Computed values

Compound  Space group  System  lab value  Functional  Remark  Result
ordered GaP0.5As0.25Sb0.25  R3m  Si on the As site (Si_As), 1 in 4  -  GGA-PBEsol  doubtful  substitution energy 0.77 eV
Sr2CaHg3  P-3m1  -  -  GGA-PBE  doubtful: it includes the strain energy of another functional's geometry  formation energy -0.51 eV per atom
rocksalt HfN  -  (001)-oriented surface, 8.9 Å film  -  MACE-MPA-0 (machine-learned potential)  -  surface energy 1.36 J/m²
ordered Hg0.75Mg0.125Zn0.125S0.75Se0.25  Cm  -  -  GGA-PBEsol  -  formation energy -0.38 eV per atom
Zn4SiGe3N8  P1  -  -  GLLB-SC  -  hole mass (harmonic mean over directions) 0.591 m_e
CaCrF4  I4/mcm  Cl on the F site (Cl_F), 1 in 16  -  r²SCAN  -  lattice constant a 5.530 Å; lattice constant c 10.73 Å; mean distance from the doped site to its nearest neighbour 2.280 Å; change in volume per atom 4.961 %
BaZnAsF  P4/nmm  neutral F vacancy (V_F), 32-atom cell, from the pure elements  -  SevenNet-l3i5 (machine-learned potential)  -  formation energy 5.13 eV
Cd3ZnSe4  P3m1  (11-20) surface, 6.3 Å film  -  LDA  doubtful: it includes the strain energy of another functional's geometry  surface energy 0.40 J/m²
ordered Mg0.875Zn0.125O  C2/m  neutral O vacancy (V_O) (site 4 of 4), 32-atom cell, from the pure elements  -  GGA-PBE  -  formation energy 5.82 eV
Ni3GeSi2  Pmmn  (001)-oriented surface, 9.5 Å film  -  GGA-PBE  -  mean distance to the nearest neighbour 2.322 Å; distance between the film's outermost nuclei 7.753 Å; shortest distance between two atoms 2.264 Å
TiV2MoO10  P4mm  -  -  CHGNet 0.3.0 (machine-learned potential)  -  shear modulus (Hill average) 23.51 GPa; Young's modulus (Hill average) 60.72 GPa; elastic constant C11 135.1 GPa; elastic constant C12 44.63 GPa; elastic constant C13 28.19 GPa; elastic constant C33 42.51 GPa
CoNiSi2  P21  (100) surface, 4.5 Å film  -  GGA-PBE  -  density of states within about 0.2 eV of the Fermi level 0.566 states/eV per atom
GaAl2P3  P3m1  (11-20) surface, 3.9 Å film  -  HSE  -  ionization energy 6.36 eV
ScGe2SbTe5  P3m1  Zr on the Sc site (Zr_Sc), 1 in 4  -  rev-vdW-DF2  -  lattice constant a 4.198 Å; lattice constant c 17.17 Å; mean distance from the doped site to its 6 nearest neighbours 2.946 Å; change in volume per atom -0.107 %
Ga2BSbAs2  P3m1  (11-20)-oriented surface, 5.8 Å film  -  r²SCAN  -  ionization energy 5.15 eV
GaP  -  (110)-oriented surface, 11.5 Å film  electron affinity = 3.74 eV ((110) face, photoemission ionisation energy less the band gap)  GGA-PBEsol  -  electron affinity 4.31 eV
ordered Ge0.75Sn0.25  P-3m1  (10-10)-oriented surface, 3.6 Å film, hydrogen-capped  -  GGA-PBEsol  -  ionization energy 4.73 eV
Pd  -  (001)-oriented surface, 3.9 Å film  Pd (Fm-3m): work function = 5 eV (polycrystal, outgassed and annealed at high temperature in high vacuum)  GGA-PBE  -  work function 4.91 eV
ScSbSeTe2  -  neutral Sb-on-Sc antisite in a sheet, 35-atom cell  -  GGA-PBEsol  -  height between the outermost atoms 6.952 Å; mean outward shift of the defect site's first shell of neighbours 0.163 Å; largest shift of a host atom 0.171 Å
InTeI  -  Sb on the Te site (Sb_Te) in a sheet, 25% Sb  -  GGA-PBE  doubtful  work function 5.58 eV
Ir  -  neutral interstitial C (C_i), 27-atom cell  -  GGA-PBE  -  density of states within about 0.4 eV of the Fermi level 0.933 states/eV per atom
NbW  Cmmm  (100)-oriented surface, 11.3 Å film  -  GGA-PBE  -  mean distance to the nearest neighbour 2.724 Å; distance between the film's outermost nuclei 9.630 Å; shortest distance between two atoms 2.644 Å
TiVMnCo  P4mm  (110)-oriented surface, 8.3 Å film  -  PET-OMat-S (machine-learned potential)  -  surface energy 2.29 J/m²
Ag2CO3  P2_1/m  (001)-oriented surface, 4.9 Å film  -  GGA-PBE  doubtful: it includes the strain energy of another functional's geometry  surface energy 0.37 J/m²
tetragonal perovskite PbTiO3  -  neutral O vacancy (V_O) (next to 2 Ti), 30-atom cell, from the pure elements  -  GGA-PBEsol  -  formation energy 4.95 eV
zincblende CdSe  F-43m  (110)-oriented surface, 10.8 Å film  CdSe (wurtzite, P63mc): ionisation energy = 6.62 eV ((110) face, photothreshold)  GGA-PBEsol  -  ionization energy 5.65 eV
wurtzite CdO  -  -  CdO (Fm-3m): volume = 12.94 Å³/atom (diffraction)  GGA-PBEsol  -  volume 16.1 Å³ per atom
YNi2B2C  I4/mmm  (100)-oriented surface, 3.5 Å film  -  PET-OMat-S (machine-learned potential)  -  surface energy 1.99 J/m²
ordered In0.75Ga0.25Te0.25Se0.75  P3m1  neutral Se vacancy (V_Se) (site 3 of 3), 32-atom cell, from the pure elements  -  r²SCAN+D4  doubtful: it includes the strain energy of another functional's geometry  formation energy 2.74 eV
ZrTiN2  P4/mmm  (110) surface, 4.5 Å film  -  GGA-PBE  -  mean distance to the nearest neighbour 2.122 Å; distance between the film's outermost nuclei 2.265 Å; shortest distance between two atoms 2.070 Å
B1 ScN  -  (110)-oriented surface, 6.3 Å film  -  PET-OMAD-S (machine-learned potential)  -  surface energy 2.72 J/m²
LiGaTe2  R3m  (11-20)-oriented surface, 19.8 Å film  bulk LiGaTe2 (chalcopyrite, I-42d): band gap = 2.31 eV  LDA  doubtful: the gap is so narrow that the bands may be crossed or inverted  calculated smallest direct gap 0.139 eV